First-principles data

With SCAN, we obtain for AlCoCu2 (P4mm) (on the lattice of CoNiCu2) a magnetic moment of 0.28 μB/atom.
Calculations on CoPV2 (I-4) with DFT (PBE) yield a magnetic moment of 0.00 μB/atom.
Calculations on CrS4Sn (Cmmm) with DFT (PBE) yield a magnetic moment of 0.35 μB/atom.
Calculations on a nanosheet of S4Se2Ti2V with DFT-LDA yield a magnetic moment of 0.05 μB/atom.
As measured, Fe0.6Ni0.4 (alloy, Fm-3m) has a saturation moment per atom of 1.673 μB (5 K, SQUID magnetometry). Calculations on Fe3Ni2 (P4/mmm) with DFT-LDA yield a magnetic moment of 0.98 μB/atom.
Calculations on Co8Fe3Pd (P2/m) (+2% biaxial strain in the (010) plane, other dimensions held) with DFT (PBEsol) yield a magnetic moment of 1.76 μB/atom.
With optB86b-vdW, we obtain for CuH4CoO4 (P-1) a magnetic moment of 0.40 μB/atom.
With PBE+U, we obtain for Ba2CrFO3 (P4/nmm) a magnetic moment of 0.43 μB/atom.